{"formula": "Ru₂LuSi₂", "sg": "I4/mmm, No. 139", "xc": "DFT-LDA", "computed band gap [eV]": 0.00}
{"formula": "graphite (C)", "sg": "P63/mmc", "case": "at 2 GPa", "xc": "LDA (VWN)", "computed band gap [eV]": 0.00, "measured": "C (graphite, P63/mmc) at ambient pressure: band gap = 0.0 eV (0 K)"}
{"formula": "SnTe", "sg": "R3m, No. 160", "xc": "GGA-PBE", "computed band gap [eV]": 0.27, "measured": "SnTe (NaCl type, Fm-3m): band gap = 0.18 eV (300 K)"}
{"formula": "ordered Ga₀.₅Al₀.₅As", "sg": "P3m1, No. 156", "case": "under uniaxial strain of +1.2% in the [0001] direction", "xc": "PBE0", "computed band gap [eV]": 2.18}
{"formula": "vacancy-ordered double perovskite SnCs₂Cl₆", "xc": "HSE06@PBE", "computed band gap [eV]": 3.99, "measured": "band gap = 3.9 eV (vacancy-ordered double perovskite)"}
{"formula": "InB₃P₄", "sg": "P-4m2, No. 115", "xc": "PBEsol+D3", "computed band gap [eV]": 0.00}
{"formula": "211 MAX phase AlNb₂C", "case": "under uniaxial strain of +3.6% in the [0001] direction", "xc": "GGA-PBEsol", "computed band gap [eV]": 0.00, "measured": "unstrained AlNb2C (P63/mmc): band gap = 0 eV (a metal, no gap)"}
{"formula": "MgCNi₃", "sg": "Pm-3m, No. 221", "case": "ε_biax = -1.2% in the (001) plane", "xc": "GGA-PBEsol", "computed band gap [eV]": 0.00, "measured": "unstrained MgCNi3 (Pm-3m): band gap = 0 eV (a metal, no gap)"}
{"formula": "rock-salt SrTe", "sg": "Fm-3m, No. 225", "xc": "WC", "computed band gap [eV]": 1.57, "measured": "smallest direct gap = 3.6 eV (optical spectroscopy)"}
{"formula": "zinc-blende CdSe", "sg": "F-43m, No. 216", "case": "ε_biax = +1.6% in the (001) plane", "xc": "HSE06@PBE", "computed band gap [eV]": 1.27, "measured": "unstrained CdSe (sphalerite, F-43m): band gap = 1.7 eV (300 K, direct)"}
{"formula": "GaScYN₃", "sg": "P3m1, No. 156", "xc": "WC", "computed band gap [eV]": 0.74}
{"formula": "In2PAs", "sg": "R-3m", "xc": "WC", "computed band gap [eV]": 0.00}